{"compound": "gold tin germanide (Au6Sn2Ge)", "space_group": "C2/m", "method": "r2SCAN", "reflectance (450 nm) [%]": 68, "reflectance (550 nm) [%]": 71, "reflectance (633 nm) [%]": 73, "reflectance (650 nm) [%]": 73}
{"compound": "LaRu2GeP", "space_group": "I4mm", "method": "r2SCAN", "mean interband ε2 from 800 to 2500 nm": 18}
{"compound": "intermetallic YPdAl2", "space_group": "Cmcm", "method": "r2SCAN", "shear modulus [GPa]": 52.1, "Young's modulus [GPa]": 132, "Poisson ratio": 0.27, "density [g/cm³]": 5.44, "hydrostatic bulk modulus [GPa]": 90.6, "universal anisotropy index": 0.86}
{"compound": "intermetallic MgPdPtZn", "space_group": "F-43m", "method": "r2SCAN", "electrons per atom (filled shells, Pd 4d)": 9.6, "band centre from the Fermi level (filled shells, Pd 4d) [eV]": -3.29, "electrons per atom (filled shells, Pt 5d)": 9.4, "band centre from the Fermi level (filled shells, Pt 5d) [eV]": -3.44, "electrons per atom (filled shells, Zn 3d)": 10, "band centre from the Fermi level (filled shells, Zn 3d) [eV]": -7.40}
{"compound": "GeS", "space_group": "P4/nmm", "expt.": "GeS (Pnma): refractive index 3.48 (at 589 nm), electronic permittivity 14.8 (along c)", "method": "r2SCAN+rVV10 shifted to the HSE06 gap", "refractive index at long wavelengths": 4.58, "electronic permittivity": 21.0, "refractive index at 589 nm": 5.82, "birefringence at long wavelengths": 1.334, "birefringence at 589 nm": 1.836, "onset of direct absorption at 1 per μm [eV]": 1.18}
{"compound": "intermetallic Ca3Pd2Ga7", "space_group": "R-3m", "method": "r2SCAN", "mean Bader charge (Ca) [e]": 1.34, "mean Bader charge (Pd) [e]": -0.79, "mean Bader charge (Ga) [e]": -0.35}
{"compound": "barium calcium mercury fluoride (BaCaHg2F8)", "space_group": "I-4m2", "method": "r2SCAN", "electrons per atom (filled shells, Ba 5p)": 5.9, "band centre from the valence band top (filled shells, Ba 5p) [eV]": -8.51, "electrons per atom (filled shells, Hg 5d)": 9.9, "band centre from the valence band top (filled shells, Hg 5d) [eV]": -3.36, "electrons per atom (filled shells, F 2p)": 5.8, "band centre from the valence band top (filled shells, F 2p) [eV]": -1.68}
{"compound": "alpha-Pb3V2O8", "method": "r2SCAN", "field gradient Vzz (V) [×10²¹ V/m²]": 2.46, "field gradient's asymmetry (V)": 0.39, "quadrupole coupling size (V) [MHz]": 3.10, "highest NQR line (V) [MHz]": 0.654}
{"compound": "gallium telluride (Ga2Te5)", "space_group": "I4/m", "expt.": "Ga2Te5 (I4/m): smallest direct gap 1.36 eV (film, optical absorption corrected for scattering)", "method": "GW (G0W0@r2SCAN)", "theoretical band gap [eV]": 1.63}
{"compound": "C14H18Cl2N2Pt", "space_group": "P21/c", "method": "HSE06", "theoretical band gap [eV]": 4.04}
{"compound": "TiCuSn", "space_group": "P63mc", "method": "r2SCAN", "log moment slope with log volume": 13.8, "hydrostatic bulk modulus [GPa]": 90.9}
{"compound": "Sc4Te4Se", "space_group": "C2/m", "method": "r2SCAN+rVV10", "elastic constant (C44) [GPa]": 33.6, "elastic constant (C55) [GPa]": 38.7, "elastic constant (C66) [GPa]": 46.5, "elastic constant (C15) [GPa]": -1.0, "elastic constant (C25) [GPa]": -7.7, "elastic constant (C35) [GPa]": 14.7}